Calculated properties

bond-order (force field) predicts that Cd₂SeTe [#156] has a bulk modulus K of 43 GPa. DFT (PBEsol) predicts that Ga₄NP₂As [#38] (at 8 GPa) has a volume of 17.0 Å³/atom. r²SCAN+SOC gives rock-salt scandium monophosphide a mean density of states in a window of roughly ±0.2 eV centred on EF of 0.103 states/eV per atom. PBE0@PBE gives Sr₃ZrHf₂O₉ [#123] ((001) plane strained biaxially by +3%) a calculated band-gap energy of 5.89 eV. PBE+D3(BJ) gives 2H-WSe2 [P63/mmc] (-1.6% uniaxial strain along [1-100]) a softest optical mode frequency at q = 0 (negative if unstable) of 26.71 cm-1. PET-OMat-S (machine-learned potential) predicts that calcium digermanide [#164] has a formation enthalpy of -0.48 eV per atom. PET-OMat-S (machine-learned potential) predicts that IrCuAl₆ [#187] has a softest optical mode frequency at q = 0 (negative if unstable) of -114.3 cm-1. PBE+D3(BJ) gives ZrTiSe2Te2 [P2/m] a cell length a of 6.265 Å, a unit-cell parameter b of 3.676 Å, a c of 6.413 Å, a theoretical density of 6.214 g/cm3, an average nearest-neighbour interatomic distance of 2.659 Å and a conventional unit-cell parameter β of 92.23 deg. DFT (r2SCAN) gives Ag₂TaNbO₆ [#146] a volume of 12.2 Å³/atom. mBJ gives CdZnS₂ [#156] ((0001) plane strained biaxially by +0.5%) a directional harmonic mean hole mass ⟨1/mh*⟩⁻¹ of 0.746 m_e. PBE0@PBE gives CsTlCl₂ [#164] a calculated lowest direct band-gap energy E_dir of 5.375 eV. DFT-LDA gives ScCu₂ [#141] a calculated band-gap energy of 0.00 eV. PET-OMat-S (machine-learned potential) predicts that molybdenum monophosphide [#216] has a volume of 19.9 Å³/atom. Experiment gives MoP (P-6m2) a volume of 14.35 Å³/atom (diffraction). DFT (PBEsol) predicts that HfZrV₂Si₂Ge₂ [#25] has a distance from zirconium to the furthest atom in its first coordination sphere of 2.945 Å. DFT (PBEsol) gives Ba₂ZrTiO₆ [#225] ((110) plane strained biaxially by +0.8%) a calculated band-gap energy of 2.29 eV. Measurements on unstrained Ba2ZrTiO6 (alloy, Pm-3m) find a band gap of 3.3 eV (diffuse reflectance). DFT-LDA gives cubic Laves phase ZrZn₂ a volume of 15.3 Å³/atom. When it is measured, the volume is 16.86 Å³/atom (diffraction).